First-principles data

Crystal  Space group  System  Method  Remark  Surface energy [J/m²]  lab value
CsCl-type RhAl(1 1 0)  -  t_film = 12.7 Å  optB86b-vdW  doubtful: it includes the strain energy of another functional's geometry  2.10  -
HgCd2S2Se  P3m1  (11-20) surface, 4.2 Å film  DFT (PBEsol)  -  0.28  -
Mo(1 1 0)  -  t_film = 8.9 Å  PW91  doubtful: it includes the strain energy of another functional's geometry  2.89  Mo (Im-3m): mean surface energy 3 J/m²
Ga3As2Sb(11-20)  P3m1  t_film = 4.1 Å  RPBE  -  0.31  -
Ga2Al3As5  R3m  (11-20) surface, 8.1 Å film  PET-MAD-S 1.6+D3(BJ) (machine-learned potential)  -  0.93  -
MoN  P63/mmc  (11-20) surface, 4.2 Å film  PET-OMat-S (machine-learned potential)  -  2.14  -
RuO2  P42/mnm  (100) surface, 4.5 Å film  SevenNet-0 (machine-learned potential)  -  1.30  -
vanadium nitride (V2N)  I41/amd  (1 1 0)-oriented surface, t_film = 7.0 Å  PET-MAD-S 1.6 (machine-learned potential)  -  3.19  -
potassium indium sulfide (KInS2)  R-3m  (11-20)-oriented surface, t_film = 7.9 Å  DFT (r2SCAN)  -  0.26  -
magnesium zinc oxide (Mg3Zn2O5)  C2/m  (1 0 0)-oriented surface, t_film = 4.3 Å  MACE-MPA-0 (machine-learned potential)  -  2.21  -
B1 MgTe(1 1 0)  -  t_film = 12.5 Å  DFT (PBEsol)  -  0.56  -
lithium ruthenium antimonide (Li2RuSb2)  Cmcm  (0 1 0)-oriented surface, t_film = 7.0 Å  PET-OMAD-S (machine-learned potential)  -  0.19  -
zirconium platinum silicide (ZrPtSi2)  Pmn21  (1 0 0)-oriented surface, t_film = 6.1 Å  MACE-MPA-0 (machine-learned potential)  -  1.22  -
titanium nitride (TiN)  -  (1 1 0)-oriented surface, t_film = 13.5 Å  DFT (PBEsol)  doubtful: it includes the strain energy of another functional's geometry  2.95  -
hexagonal CdTe(11-20)  -  t_film = 6.9 Å  MACE-MPA-0 (machine-learned potential)  -  0.16  -
B2 CoAl(1 1 0)  Pm-3m  t_film = 6.0 Å  DFT (LDA)  -  2.58  -